Simulation summary

| crystal | symmetry | case | method | remark | result | experimental value |
|---|---|---|---|---|---|---|
| Au5AgGa | P4/mmm, No. 123 | - | r2SCAN+rVV10 | doubtful: it includes the strain energy of another functional's geometry | heat of formation -0.08 eV atom⁻¹ | - |
| rock salt hafnium(III) nitride | - | - | GGA-PBEsol | without LO-TO splitting | top zone-centre optical mode 512 cm-1 | - |
| Be3ZnSe4 | P-43m, No. 215 | - | GFN1-xTB (tight binding) | without LO-TO splitting | top zone-centre optical mode 552 cm-1 | - |
| CsIrSe2 | R3m, No. 160 | - | GGA-PBEsol | - | lowest zone-centre optic mode frequency (negative when imaginary) 62.43 cm-1 | - |
| GaAl2BP4 | Pmm2, No. 25 | external pressure of 1.5 GPa | GGA-PBEsol | - | mean atomic volume 17.6 A^3/atom | - |
| WMoPd4 | P4/mmm | - | PET-OMAD-S (machine-learned potential) | - | bulk elastic modulus 221 GPa | - |
| γ-trisilicon tetranitride | - | - | sX-LDA | - | theoretical VBM–CBM gap 4.57 eV | band gap = 4.8 eV (cubic spinel, powder, soft X-ray absorption and emission spectroscopy) |
| ZnCd3Te4 | Pmm2 | - | r²SCAN | - | theoretical density 5.662 g/cc; mean nearest-neighbor separation 2.746 Å; unit cell dimension a 4.550 Å; b 9.123 Å; c-axis length 6.451 Å; average nearest-neighbor distance at the 4-coordinate Zn site 2.675 Å | - |